DFT results

Compound  Space group  Case  Functional  Cell volume per atom [A^3/atom]  experiment
SrCu2Ga  No. 166  +0.5% [0001] uniaxial strain  PET-MAD-S 1.6 (machine-learned potential)  20.8  unstrained SrCu2Ga (R-3m): volume = 20.96 Å³/atom (diffraction)
W6Mo  No. 148  +3% (0001) biaxial strain  PBE  16.7  -
Li2Ag4Se3  No. 164  -  LDA  18.1  -
Al2ScInN4  P2/m  +1.6% uniaxial strain along [001]  SCAN  10.2  -
Pd2GeSi  P21  -1.5% biaxial strain in the (100) plane  PBEsol  14.8  -
ordered ZnSe0.6Te0.4  No. 44  -  PBEsol  24.4  -
Ru2Pd5Ge2Si2  No. 156  -  MACE-MPA-0 (machine-learned potential)  15.5  -
Sn2OF2  C2/m  -  rev-vdW-DF2  18.7  volume = 18.87 Å³/atom (diffraction)
InSb  P-6m2  -  PBEsol  26.0  InSb (F-43m): volume = 33.85 Å³/atom (diffraction)
carbon dioxide  No. 136  at 4 GPa  PBEsol  8.1  CO2 (Pa-3) at ambient pressure: volume = 14.82 Å³/atom (150 K, diffraction)
LaNbSe4  No. 115  at 4.5 GPa  PET-MAD-S 1.6 (machine-learned potential)  24.5  -
TmFe4B  P6/mmm  -  PBE  12.8  -
CdZn5S6  No. 156  +3% (0001) biaxial strain  PBEsol  20.9  -
TiNbN2  No. 123  -0.5% [110] uniaxial strain  PET-MAD-S 1.6 (machine-learned potential)  10.2  -
ζ-CoZn13  -  -  SevenNet-l3i5 (machine-learned potential)  14.6  volume = 14.32 Å³/atom (diffraction)
ZrWGe2  No. 187  -  LDA  17.7  -
La4Co12Ge  No. 229  -  PBE  16.4  -
CdMnSe2  No. 6  +3% (100) biaxial strain  LDA  25.8  -
gamma-zirconium monohydride  -  -  SevenNet-l3i5 (machine-learned potential)  13.2  volume = 13.01 Å³/atom (diffraction)
ordered Sc0.8Al0.2N  No. 71  -  WC  10.7  -
Pb3S2Te  No. 139  -  LDA  27.6  -
In2Ga2As3Sb  No. 156  -  vdW-DF-cx  27.9  -
half-Heusler ScNiSb  F-43m  -  PET-OMat-S (machine-learned potential)  18.9  -
CuAu-ordered Al0.5Ga0.5As  -  -  LDA  22.6  -